First-principles data

Cd2Sb2Te5 (space group P-3m1, #164) by PBE+D3(BJ) → mean atomic volume 29 Å^3/atom
Mn2CuNiIn8 (space group P422, #89) by PBEsol (remark: doubtful: it includes the strain energy of another functional's geometry) → ΔH_f 0.0 eV per atom
Ti3Se2Te4 (space group P3m1) by LDA (remark: doubtful: it includes the strain energy of another functional's geometry) → ΔH_f -0.9 eV per atom
PbMgZr2O6 (space group R3m) by PBEsol → D_calc 5.893 g cm⁻³, mean nearest-neighbour distance 2.042 Å, a 5.802 Å, c lattice constant 14.79 Å, avg. NN distance at the Mg site (3 neighbors) 2.000 Å
Hf2NbSe6 (space group Immm) by PBEsol → density of states N(E) averaged over approximately E_F ± 0.2 eV 0.795 states/eV per atom
KYCrO3 (space group Imm2) by MACE-MPA-0 (machine-learned potential) (remark: not the ground state) → lowest ω_opt(Γ) (< 0 if imaginary) -199.8 cm^-1
HfNb5N6 (space group Cmmm) by r²SCAN → calculated band gap 0.0 eV
HfTi3O8 (space group Pmmm) by HSE06 → calculated band gap 3.3 eV
ordered Sn0.125Ge0.125Si0.75 (space group P-42m, #111), ε = +2.25% along [110], all other strain components zero by GW (G0W0@PBE) → calculated minimum vertical band gap 0.527 eV
L10 PtZn, biaxially strained by +1% in the (001) plane by LDA (remark: doubtful) → avg. in-plane stress (+ = tension) 1.892 GPa
Zn7S4Se3 (space group R3m, #160), 43% unlike-species pairs, R3m ordering by PET-MAD-S 1.6 (machine-learned potential) → ΔH_f -0.9 eV per atom
1T-SnSe2 (space group P-3m1) by rev-vdW-DF2 → mean atomic volume 27 Å^3/atom; vs measured: volume 25.64 Å³/atom (diffraction)
Ru, biaxially strained by +1% in the (0001) plane by PET-OMat-S (machine-learned potential) → strain energy E_s 5.289 meV per atom, avg. in-plane stress (+ = tension) 5.916 GPa
B1 CaS, biaxially strained by +1.5% in the (001) plane by PBE → D_calc 2.516 g cm⁻³, mean nearest-neighbour distance 2.838 Å, shortest Ca–neighbor distance in the first coordination shell 2.838 Å, longest Ca bond length in the first coordination shell 2.896 Å, strain along the (001) plane normal -0.557 %; vs measured: unstrained CaS (cubic, Fm-3m): density 2.59 g/cm³ (298 K)
ordered NiSi0.25Ge0.75 (space group Pm, #6), +1% uniaxial deformation along [100] by PBE → density of states N(E) averaged over approximately E_F ± 0.2 eV 0.290 states/eV per atom, strain energy E_s 0.622 meV per atom, uniaxial tensile stress (negative in compression) 1.450 GPa
Pt10AuAlP2 (space group Pmmm, #47), biaxially strained by +2.25% in the (001) plane by PBE → mean atomic volume 16 Å^3/atom
Ge2HfN4 (space group Pm), +4.5% biaxial strain in the (010) plane by PBEsol (remark: doubtful) → m_h* (harmonic average over directions) 1.430 m0, strain energy E_s 51.44 meV per atom
CsAu2Cl3 (space group Cmcm, #63) by PBE (remark: doubtful) → m_h* (harmonic average over directions) 1.547 m0
TaNb2N3 (space group Amm2, #38), -0.75% uniaxial deformation along [100] by PBEsol → longest N bond length in the first coordination shell 2.227 Å, mean transverse normal strain 0.137 %
Cs3BiSbBr9 (space group P3m1, #156) by PBE → m_h* (harmonic average over directions) 1.492 m0
ordered W0.5Mo0.5N (space group P3m1, #156) by r²SCAN → density of states N(E) averaged over approximately E_F ± 0.2 eV 0.644 states/eV per atom
Sr3Nb2TiO9 (space group P-3m1) by MACE-MPA-0 (machine-learned potential) → isotropic shear modulus μ (Hill approximation) 84.06 GPa, Young's modulus E in the Hill approximation 216.5 GPa, C11 275.6 GPa, C12 109.6 GPa, C13 123.6 GPa, C33 263.7 GPa
MoCrTe4 (space group P-6m2, #187) by rev-vdW-DF2 → mean atomic volume 25 Å^3/atom
Pt2CuAl (space group I-4m2, #119) by PBEsol → ρ_0 × λ (∥ c) 6.599 10⁻¹⁶ Ω m², ν_H 0.401, polycrystalline longitudinal sound velocity 4.367 km s⁻¹, polycrystalline transverse sound velocity 1.773 km s⁻¹, Debye temperature derived from elastic moduli 248.8 K